Calculated properties

formula, symmetry, case, observed, method, remark, result
Sn3Bi, I-42d, -, -, rMS-RPBEl, -, enthalpy of formation 0.02 eV atom⁻¹
MoCu2B4, Immm, +0.75% uniaxial strain along [010], -, DFT (r2SCAN), -, cell length a 3.041 angstrom; unit cell dimension b 3.225 angstrom; c 12.74 angstrom; crystal density 7.079 g/cc; average distance from each atom to its closest neighbor 1.949 angstrom; minimum distance from Cu to its nearest neighbors 2.152 angstrom
Ta₂WCo₉, "R3m, no. 160", -, -, revTPSS, -, theoretical band gap 0.00 eV
SnGe2SiTe8, P-4, -, -, hybrid DFT (HSE06), -, onset energy of strong light absorption (abs. coeff. 10/μm) 1.547 eV; reflectivity at 589 nm 42.96 %; refractive index n (λ = 589 nm) 4.067; 589 nm extinction coefficient 1.687; refractive index n (λ = 193 nm) 1.427; 193 nm extinction coefficient 2.087
VPt2SSe5, P3m1, on the lattice of TaPt2SSe5, -, hybrid DFT (HSE06), -, average DOS within approximately ±0.2 eV of the Fermi level 0.224 states/eV per atom; degree of spin polarisation around E_F 28.42 %; largest single-site spin moment (m_max) 1.880 Bohr magnetons
Ag₂SbAlTe₄, "C2, no. 5", -, -, HLE16, doubtful, direction-averaged hole mass m_h (harmonic mean) 0.756 m₀
Ca₂LuSbO₆, "C2/m, no. 12", -, -, PBEsol+D3, -, electron effective mass m* 0.41 m₀
ordered AgAl₀.₅In₀.₅S₀.₅Te₁.₅, "P1, no. 1", -, -, DFT (PBEsol), -, volume 28.8 A^3/atom
Ru₂FeAl, "Fm3̄m, no. 225", -1.6% (110) biaxial strain, -, MACE-MPA-0 (machine-learned potential), not the ground state, E_strain 9.743 meV atom⁻¹; mean in-plane stress (negative in compression) -7.488 GPa
CaGeS₂, "Fd3̄m, no. 227", -, -, DFT (r2SCAN), -, electron effective mass m* 0.36 m₀
Mg₃Hg₃Se₅Te, "P3m1, no. 156", -, -, AM05, doubtful: it includes the strain energy of another functional's geometry, enthalpy of formation -0.65 eV atom⁻¹
Ni₃P₂, "P4̄m2, no. 115", -, -, PET-OMat-S (machine-learned potential), -, single-crystal elastic constant C44 32.59 GPa; Poisson's ratio (Voigt–Reuss–Hill average) 0.410; isotropic aggregate V_P 5.761 km s⁻¹; aggregate shear-wave velocity V_S 2.248 km s⁻¹; Debye temperature Θ_D from the average sound velocity 329.2 K
FeCo3B4, Pm, -, -, PBEsol+SOC, -, magnetization M 0.11 μ_B/atom
Li₉Mg₂GeO₃, "P3̄m1, no. 164", -, -, DFT (PBEsol), -, lowest Γ-point phonon frequency excluding acoustic modes (imaginary reported as negative) 41.11 cm⁻¹
Ti3Mo5, P4/mmm, +2.4% biaxial strain in the (110) plane, -, r2SCAN+SOC, -, average DOS within approximately ±0.2 eV of the Fermi level 1.055 states/eV per atom; mean in-plane stress (negative in compression) 4.873 GPa
ordered Ga₂.₅Al₀.₅NAs₂, "P3m1, no. 156", -, -, PET-MAD-S 1.6 (machine-learned potential), -, lowest Γ-point phonon frequency excluding acoustic modes (imaginary reported as negative) 44.45 cm⁻¹
PbAl₂SnO₆, "P4/mmm, no. 123", -, -, DFT (r2SCAN), -, average DOS within approximately ±0.2 eV of the Fermi level 0.186 states/eV per atom
AgCr₄MnSe₈, "F4̄3m, no. 216", -, -, SCAN+rVV10, -, average DOS within approximately ±0.4 eV of the Fermi level 0.238 states/eV per atom; degree of spin polarisation around E_F 63.14 %; largest single-site spin moment (m_max) 4.276 Bohr magnetons
ordered Zr₀.₇₅Ti₀.₂₅As, "P3m1, no. 156", -, -, rSCAN, -, enthalpy of formation -1.27 eV atom⁻¹
Ag₂AuCu₅, "Amm2, no. 38", -, -, DFT (PBEsol), -, volume 13.4 A^3/atom
Co₂Cu₇, "P3̄1m, no. 162", -, -, EAM (force field), -, lowest Γ-point phonon frequency excluding acoustic modes (imaginary reported as negative) 93.16 cm⁻¹
Ba₃Sn₅, "Cmcm, no. 63", +2% (001) biaxial strain, -, PBEsol+D3, -, E_strain 6.057 meV atom⁻¹; mean in-plane stress (negative in compression) 1.380 GPa
CsAl₅S₈, "C2/m, no. 12", -, -, DFT (r2SCAN), -, electron effective mass m* 0.60 m₀
ordered Zr₀.₅Ti₁.₅CoNiGe₂, "Pm, no. 6", under 6 GPa pressure, -, DFT (LDA), -, theoretical band gap 0.00 eV
C15 ZrCo₂, "Fd3̄m, no. 227", -, volume 13.89 Å³/atom (diffraction), r2SCAN+rVV10, -, volume 13.2 A^3/atom
Sc4CoAg2Ga, R-3m, -, -, DFT (r2SCAN), -, enthalpy of formation -0.36 eV atom⁻¹
bcc Co, -, -, "a = 2.82 Å (bcc); Co (hexagonal, P63/mmc): density 8.9 g/cm³ (298 K)", DFT (r2SCAN), -, crystal density 8.903 g/cc; average distance from each atom to its closest neighbor 2.426 angstrom; cell length a 2.801 angstrom; minimum Co–neighbor distance d_min 2.426 angstrom
rocksaline MgWN₂, -, -, -, TASK, -, "theoretical direct gap E_g,dir 1.999 eV"
PbAt₂, "P6₃mc, no. 186", -, -, DFT (PBEsol), doubtful: it includes the strain energy of another functional's geometry, enthalpy of formation -0.67 eV atom⁻¹
ScInS₂, "P6₃/mmc, no. 194", "+1% equibiaxial strain in (101̄0), other strain components zero", -, DFT (LDA), doubtful, electron effective mass m* 0.42 m₀
MgHg₂Te₃, "Imm2, no. 44", -, -, PET-MAD-S 1.6 (machine-learned potential), -, incompressibility 38 GPa
Mg₃WPd₁₂, "P4/mmm, no. 123", -, -, hybrid DFT (HSE06), -, average DOS within approximately ±0.4 eV of the Fermi level 0.443 states/eV per atom